DFT results

formula  space group  system  functional  remark  V/N [Å^3/atom]  experimental value
O7Pb2V2  #74  -  PBE+U  -  12.9  O7Pb2V2 (P21/c): volume 14.86 Å³/atom (diffraction)
Sc2InAlN4  Pmmm  at 10 GPa  DFT (LDA)  -  10.2  -
NaCl-type AsTb  -  -  MACE-MPA-0 (machine-learned potential)  -  25.1  volume 24.73 Å³/atom (diffraction)
CrCuS2  #166  -1% uniaxial strain along [0001]  DFT-PBEsol  -  17.6  unstrained CrCuS2 (R3m): volume 16.20 Å³/atom (4 K, diffraction)
CaCu5-type LaNi5  #191  -  LAK  doubtful  15.0  volume 14.42 Å³/atom (diffraction)
AgW2  #164  -  MACE-MPA-0 (machine-learned potential)  -  16.5  -
ordered Si0.5Ge0.5  #164  -  SCAN  -  21.3  -
Co6P3W2  #59  -  DFT-PBE  -  11.5  -
AlSiGeTaO8  I-4m2  +1% biaxial strain in the (001) plane  DFT (r2SCAN)  -  10.2  -
C5Si9  #160  -  DFT-PBE  -  12.5  -
AlN  #225  -1% biaxial strain in the (111) plane  MACE-MPA-0 (machine-learned potential)  -  8.1  unstrained AlN (P63mc): volume 10.43 Å³/atom (diffraction)
C6Mo2Ta3V  #6  -1.5% biaxial strain in the (100) plane  DFT-PBE  -  10.4  -
Mg2PtPd  Fm-3m  +0.5% uniaxial strain along [111]  SevenNet-l3i5 (machine-learned potential)  -  16.1  -
Co  Fm-3m  -  WC  -  10.5  volume 11.13 Å³/atom (diffraction)
alpha-TeO2  P41212  -  DFT (r2SCAN)  -  14.9  volume 14.66 Å³/atom (diffraction)
Ga3NP2  #9  -  SevenNet-l3i5 (machine-learned potential)  -  17.3  -
AuIn2  Fm-3m  -  SevenNet-0 (machine-learned potential)  -  25.0  volume 22.91 Å³/atom (diffraction)
Co2FGaO3  #62  -  PBE+U  -  11.9  -
rocksalt BaS  -  -  DFT (r2SCAN)  -  33.4  volume 32.58 Å³/atom (diffraction)
Dy2Hf2O7  Fd-3m  +1.5% uniaxial strain along [110]  DFT-PBEsol  -  12.9  -
Ge4Mn4Tm3  #71  -  DFT-PBE  -  17.6  -
Mo2ReS8Zr  #156  -  PBE+D3(BJ)  -  18.2  -
Fe2Ge5Mg5  #63  -  DFT-PBE  -  18.2  -
PtPdSi2  P21/m  -  MACE-MPA-0 (machine-learned potential)  -  15.0  -
CInTi2 MAX phase  -  at 9 GPa  CHGNet 0.3.0 (machine-learned potential)  -  14.3  -
GeSnSbCl  Amm2  -  DFT-PBEsol  -  24.5  -
CdMgPbS5Sn2  #42  I4mm order with 0% unlike pairs  PET-MAD-S 1.6 (machine-learned potential)  -  23.1  -
cubic AlF3  -  -  DFT (r2SCAN)  -  11.8  AlF3 (R-3c): volume 10.90 Å³/atom (diffraction)
ordered Mg0.5Zn0.5O  #141  -  DFT (r2SCAN)  -  9.5  -
beta-tin-type InSb  I-4m2  -  PET-OMat-S (machine-learned potential)  -  28.3  InSb (F-43m): volume 33.98 Å³/atom (diffraction)
CaSrTi2O6  Amm2  -  DFT-PBEsol  -  11.7  -
ordered PtGe0.5Si0.5  #123  at 8 GPa  PET-OMat-S (machine-learned potential)  -  15.0  -